DFT results

Experiment gives Be2B (Fm-3m) a = 4.67 Å (cubic). When antifluorite Be2B (Fm-3m) is calculated with HSE06, the length of lattice vector a is 4.560 Å.

As measured, CoBr2 (P-3m1) has a formation enthalpy of -55.5 kcal/mol (298 K). When CoBr2 (P-3m1) is calculated with BEEF-vdW, the heat of formation is -0.36 eV atom⁻¹.

Measurements on Ge3N4 (P63/m) find a = 8.038, c = 3.074 Å (β). We ran PBE0 on phenacite-type germanium(IV) nitride and found that its length of lattice vector a is 8.034 Å and its unit-cell parameter c is 3.078 Å.

We ran BLYP on braunite Mn7SiO12 and found that its total magnetic moment per atom is 0.65 μ_B/atom.

Measurements on TlHgCl3 (Pnma) find a = 9.16, b = 4.355, c = 14.04 Å (powder X-ray diffraction, on the paper's own axes). When orthorhombic TlHgCl3 (Pnma, No. 62) is calculated with HSE06, the length of lattice vector a is 9.880 Å, the cell parameter along the b axis is 4.493 Å and the unit-cell parameter c is 14.254 Å.

We ran vdW-DF3-opt2 on CdI2-type TiCl2 (P-3m1) and found that its V/N is 19.0 Å^3/atom.

Experimentally, CuTe (Pmmn) has a formation enthalpy of -23.6 kJ/mol (powder, 298 K, emf). We ran HSEsol on vulcanite copper(II) telluride (Pmmn, No. 59) and found that its heat of formation is -0.14 eV atom⁻¹.

As measured, Rb2S (Fm-3m) has a volume of 37.31 Å³/atom (diffraction). When antifluorite Rb2S (Fm-3m) is calculated with HSE06+D3, the V/N is 36.5 Å^3/atom.

Experiment gives Tl2Hg3Te4 (C2/c) an optical gap of 0.9 eV (at an unstated temperature). When Tl2Hg3Te4 (C2/c) is calculated with vdW-DF-cx, the calculated VBM–CBM gap is 0.42 eV.

Experiment gives Pd2Ga (Pnma) a volume of 14.54 Å³/atom (diffraction). When orthorhombic Pd2Ga (Pnma, No. 62) is calculated with BEEF-vdW, the V/N is 15.4 Å^3/atom.

In experiments on Sr5Nb4O15 (P-3c1), a = 5.666, c = 22.968 Å (293 K, diffraction). When trigonal Sr5Nb4O15 (P-3c1, No. 165) is calculated with RPBE, the length of lattice vector a is 5.759 Å and the unit-cell parameter c is 23.531 Å.

When sodalite-type Ca4Al6WO16 (I-43m, No. 217) is calculated with PBEsol, the C33 is 108 GPa, the C44 is 51.9 GPa and the C66 is 51.9 GPa.

Experimentally, Cr3Ga (Pm-3n) has a volume of 12.58 Å³/atom (diffraction). When A15 Cr3Ga (Pm-3n, No. 223) is calculated with r²SCAN-L, the V/N is 12.0 Å^3/atom.

In experiments on BaTiO3 (P4mm), the smallest direct gap is 3.13 eV (tetragonal, single crystal, 298 K, from k^2 extrapolation, optical absorption edge). We ran PBE+D3 on tetragonal perovskite barium titanium oxide and found that its calculated minimum direct band gap is 2.30 eV.

As measured, MnB2 (P6/mmm) has an ordered moment of 2.6 μB (for Mn, 77 K). We ran HSE06+D3 on AlB2-type manganese diboride (P6/mmm, No. 191) and found that its spin moment at the Mn site is 3.42 μB.

Experiment gives TlGaTe2 (I4/mcm) a = 8.43, c = 6.858 Å (TlSe type, 298 K, X-ray powder diffraction). When tetragonal TlGaTe2 (thallium gallium telluride) (I4/mcm, No. 140) is calculated with vdW-DF2, the length of lattice vector a is 8.974 Å and the unit-cell parameter c is 7.221 Å.